First-principles data

* EuSrO2 (P2/m): r²SCAN net magnetic moment 1.75 μB/atom
* Hf3VS8 (No. 164): MS2 net magnetic moment 0.08 μB/atom
* HfTiV2O8 (Imm2), -0.8% biaxial strain in the (001) plane: PBE+rVV10L net magnetic moment 0.17 μB/atom
* ordered Ru2Ge0.5Si0.5 (No. 187): GGA-PBE net magnetic moment 0.23 μB/atom
* Li2CrSiO5 (No. 31): r²SCAN net magnetic moment 0.22 μB/atom
* Ni (No. 225): RPBE net magnetic moment 0.61 μB/atom; vs lab value: saturation moment per atom 0.62 μB (experimental value quoted from the CRC Handbook)
* Rh2Co4Ni (Imm2): GGA-PBE net magnetic moment 1.15 μB/atom
* ordered MnS0.5Se0.5 (No. 21), +3.38% shear strain between [001] and [100]: GGA-PBE net magnetic moment 0.00 μB/atom
* Sr2Mg9Gd2Au7 (No. 115): PBE+U net magnetic moment 0.79 μB/atom
* CoPd2Ni3 (No. 38), -3.6% biaxial strain in the (001) plane: vdW-DF-cx net magnetic moment 0.73 μB/atom
* CdMnSe2 (No. 8): r²SCAN net magnetic moment 0.00 μB/atom
* Mn2Co4SnSb (R-3m), on the lattice of Mn2Co4GeSb: LDA net magnetic moment 1.31 μB/atom; vs lab value: unstrained Co2MnSn0.5Sb0.5 (alloy, Fm-3m): saturation moment per atom 1.315 μB (5 K, SQUID)